First-principles data

| Crystal | Space group | Case | Method | Remark | Result | experimental value |
|---|---|---|---|---|---|---|
| TiNiGa | P-62m | - | GGA-PBEsol | - | formation energy -0.6 eV/atom | - |
| In5GaAsN5 | Cm | - | MACE-MPA-0 (machine-learned potential) | - | bulk modulus 101 GPa | - |
| GeSnO4 | P21/c | neutral Ge vacancy, 36-atom cell, from the pure elements | GGA-PBE | - | formation energy 11.2 eV | - |
| PbSn4Se5(110) surface | I4/mmm | thickness t = 9.0 Å | r2SCAN meta-GGA | - | ionization potential 4.2 eV | - |
| Li4Cd2SiGeO8 | Pm | - | GGA-PBEsol | - | shear modulus (Hill average) 37.47 GPa; Young's modulus (Hill average) 97.72 GPa; highest zone-centre vibration of the computed cell 882.3 cm⁻¹; energy of mixing from Li2CdGeO4 and Li2CdSiO4 in the Pmn21 structure 1.388 meV/atom | - |
| Hf2ZrC3 | P-3m1 | neutral zirconium monovacancy, cell size N_atoms = 24 | GGA-PBEsol | - | density of states within about 0.4 eV of the Fermi level 0.298 states/eV per atom | - |
| SnSi3C2Ge2 | P3m1 | - | r2SCAN meta-GGA | - | formation energy 0.4 eV/atom | - |
| LaCuOTe | P4/nmm | - | GGA-PBE | - | lattice constant a 4.189 Å; lattice constant c 9.430 Å | a = 4.178 Å (single crystal, 153 K, single-crystal X-ray diffraction) |
| ordered Mg0.5Zn0.5Se | - | thin film exposing the (11-20) face, ca. 8 Å thick, outermost selenium exchanged for tellurium | GGA-PBEsol | - | electron affinity 3.6 eV | - |
| SnGe | P21/m | neutral Ge vacancy (next to 1 Ge and 3 Sn), 24-atom cell | PBE+D3 | - | density of states within about 0.4 eV of the Fermi level 0.320 states/eV per atom | - |
| Na3Sn | - | thin film exposing the (100) face, ca. 10 Å thick, outermost sodium exchanged for zirconium | GGA-PBEsol | - | mean distance to the nearest neighbour 3.120 Å; height between the outermost atoms 10.37 Å; distance from a replaced site to the nearest atom of the rest of the film 2.925 Å | - |
| Pb2P2S7(001) surface | C2 | thickness t = 21.8 Å | GGA-PBEsol | - | surface energy 0.1 J/m2 | - |
| HgCdSeTe(11-20) surface | R3m | thickness t = 4.6 Å | SCAN | doubtful: it includes the strain energy of another functional's geometry | surface energy 0.2 J/m2 | - |
| W2S3Se | Pmm2 | neutral W vacancy (site 4 of 4), 24-atom cell, from the pure elements | MACE-MPA-0+D3(BJ) (machine-learned potential) | - | formation energy 4.0 eV | - |
| Li3NbS2Te2 | Cmm2 | - | HSE06@PBE | - | calculated widest gap near the Fermi level 2.104 eV; calculated gap between filled and empty levels 2.104 eV | - |
| ordered Cd0.5Hg0.5S(11-20) surface | R3m | thickness t = 10.5 Å | GGA-PBE | - | electron affinity 4.8 eV | - |